Calculated properties

Sr3Hf2O7 in Pbcn | DFT-HSE06 | theoretical smallest direct band-gap energy Eg,dir: 5.88 eV
YAlGeO5 in Pbam | DFT-r2SCAN | theoretical smallest direct band-gap energy Eg,dir: 5.00 eV
melilite-type Be2GeLa2O7 | DFT-HSE06 | theoretical smallest direct band-gap energy Eg,dir: 5.94 eV | theoretical Eg (with SOC): 5.93 eV
Bi4Cu3La3 in I-43d, #220 | DFT-HSE06 | theoretical smallest direct band-gap energy Eg,dir: 0.60 eV | theoretical Eg (with SOC): 0.27 eV
CdCu2GeS2Te2 in C2, #5 | DFT-HSE06 | theoretical smallest direct band-gap energy Eg,dir: 1.09 eV | theoretical Eg (with SOC): 1.01 eV
HgMgSe4Zn2 in I-42m, #121 | HSE06+D3 | theoretical smallest direct band-gap energy Eg,dir: 2.08 eV | theoretical Eg (with SOC): 1.94 eV | crystallographic density Dx: 5.74 g/cm3 | energy relative to the most stable decomposition products: 37 meV per atom
Mg4Mo2O9 in C2/c | DFT-HSE06 | theoretical smallest direct band-gap energy Eg,dir: 1.92 eV | crystallographic density Dx: 4.53 g/cm3
B3InO6 in Ibam, #72 | DFT-HSE06 | theoretical smallest direct band-gap energy Eg,dir: 4.65 eV | theoretical Eg (with SOC): 4.23 eV | crystallographic density Dx: 4.37 g/cm3 | energy relative to the most stable decomposition products: 100 meV per atom
InSbSe in Pnma, #62 | DFT-HSE06 | theoretical smallest direct band-gap energy Eg,dir: 1.47 eV | theoretical Eg (with SOC): 1.38 eV
Ba2O6SrTe in C2/m, #12 | DFT-HSE06 | theoretical smallest direct band-gap energy Eg,dir: 5.35 eV | theoretical Eg (with SOC): 5.28 eV
Ga2GeSe in I-42d, #122 | DFT-HSE06 | theoretical smallest direct band-gap energy Eg,dir: 1.10 eV | theoretical Eg (with SOC): 1.01 eV | crystallographic density Dx: 5.03 g/cm3 | energy relative to the most stable decomposition products: -1 meV per atom
F8Sn2Zr in P-1, #2 | DFT-HSE06 | theoretical smallest direct band-gap energy Eg,dir: 5.21 eV
langasite-type Ba3Ga3O14Si2Ta | DFT-HSE06 | theoretical smallest direct band-gap energy Eg,dir: 5.74 eV | theoretical Eg (with SOC): 5.62 eV | crystallographic density Dx: 5.46 g/cm3 | energy relative to the most stable decomposition products: -17 meV per atom
As2Ga4SnTe in I-42m, #121 | DFT-HSE06 | theoretical smallest direct band-gap energy Eg,dir: 0.57 eV | theoretical Eg (with SOC): 0.37 eV
AlIn3N4 in Cm, #8 | DFT-HSE06 | theoretical smallest direct band-gap energy Eg,dir: 1.41 eV | theoretical Eg (with SOC): 1.41 eV
cubic antiperovskite Ca3NP | DFT-HSE06 | theoretical smallest direct band-gap energy Eg,dir: 1.63 eV | crystallographic density Dx: 2.64 g/cm3 | energy relative to the most stable decomposition products: 27 meV per atom
CaO3Pb in Pnma, #62 | DFT-HSE06 | theoretical smallest direct band-gap energy Eg,dir: 1.77 eV
Ba4ZrO6 in R-3c | DFT-HSE06 | theoretical smallest direct band-gap energy Eg,dir: 4.58 eV
AsS2 in C2, #5 | DFT-HSE06 | theoretical smallest direct band-gap energy Eg,dir: 2.50 eV | theoretical Eg (with SOC): 2.19 eV
NaO8V4 in Cm, #8 | DFT-HSE06 | theoretical smallest direct band-gap energy Eg,dir: 1.77 eV | crystallographic density Dx: 4.10 g/cm3 | energy relative to the most stable decomposition products: 38 meV per atom
monoclinic ZrO2 in P21/c, no spin | r2SCAN0 | theoretical smallest direct band-gap energy Eg,dir: 6.47 eV | crystallographic density Dx: 5.87 g/cm3; vs lab value: ZrO2 (monoclinic, P21/c): smallest direct gap 5.3 eV (electron energy loss spectroscopy), density 5.7 g/cm³
Sr2SnO4 in P42/ncm | DFT-HSE06 | theoretical smallest direct band-gap energy Eg,dir: 4.57 eV | theoretical Eg (with SOC): 4.57 eV; vs lab value: Sr2SnO4 (Cmce): optical gap 4.6 eV (roughly, at an unstated temperature, by optical absorption)
trirutile-type NiO6Ta2 | DFT-HSE06 | theoretical smallest direct band-gap energy Eg,dir: 4.51 eV | theoretical Eg (with SOC): 4.41 eV
GeK2OS2 in Cmc21, #36 | DFT-HSE06 | theoretical smallest direct band-gap energy Eg,dir: 3.68 eV
ErWB4 in Pbam | DFT-HSE06 (remark: 4f levels left out) | theoretical smallest direct band-gap energy Eg,dir: 0.56 eV | theoretical Eg (with SOC): 0.44 eV
BaCu2S2 in Pnma, #62 | DFT-HSE06 | theoretical smallest direct band-gap energy Eg,dir: 2.03 eV | theoretical Eg (with SOC): 2.03 eV; vs lab value: band gap 2.3 eV (α)
spinel Lu2MgSe4 | DFT-HSE06 | theoretical smallest direct band-gap energy Eg,dir: 2.29 eV | theoretical Eg (with SOC): 2.12 eV
Mo3O10Rb2 in C2/c, #15 | DFT-HSE06 | theoretical smallest direct band-gap energy Eg,dir: 5.13 eV | theoretical Eg (with SOC): 5.06 eV | crystallographic density Dx: 3.73 g/cm3 | energy relative to the most stable decomposition products: -19 meV per atom
pyrochlore Lu2Mn2O7 | r2SCAN+U | theoretical smallest direct band-gap energy Eg,dir: 1.81 eV
In2O7Pt2 in Fd-3m, #227 | DFT-HSE06 | theoretical smallest direct band-gap energy Eg,dir: 3.83 eV | theoretical Eg (with SOC): 3.59 eV | crystallographic density Dx: 9.87 g/cm3 | energy relative to the most stable decomposition products: -106 meV per atom
K2SeO4 in Pnma | DFT-HSE06 | theoretical smallest direct band-gap energy Eg,dir: 6.07 eV | theoretical Eg (with SOC): 6.07 eV
NdO8RbW2 in C2/c, #15 | DFT-HSE06 (remark: 4f levels left out) | theoretical smallest direct band-gap energy Eg,dir: 5.31 eV